Simulation summary

PET-OMat-S+D3(BJ) (machine-learned potential) predicts that tetragonal Mg2SnSiN4 (I-4) (at a pressure of 2 GPa) has a volume of 12.0 A^3/atom.
PBE+SOC gives rhombohedral NaClF2 (R-3m) a volume of 16.7 A^3/atom.
PBEsol predicts that tetragonal BaPbHf2O6 (P4/mmm) has a volume of 14.3 A^3/atom.
PET-OMAD-S (machine-learned potential) gives cubic HfAs (Fm-3m) a volume of 19.2 A^3/atom.
When unstrained MgCO3 (R-3c) is measured, the volume is 9.32 Å³/atom (diffraction). PET-MAD-S 1.6 (machine-learned potential) gives calcite-type magnesium carbonate (biaxially strained by +3% in the (0001) plane) a volume of 9.6 A^3/atom.
PBE+D3(BJ) gives rhombohedral ScInSe2Te (R3m) a volume of 26.3 A^3/atom.
When SiC (R3m) is measured, the volume is 10.35 Å³/atom (diffraction). PET-MAD-S 1.6 (machine-learned potential) predicts that trigonal silicon carbide (P3m1) has a volume of 10.4 A^3/atom.
PBEsol gives rhombohedral AuAg2CuIn (R3m) a volume of 16.9 A^3/atom.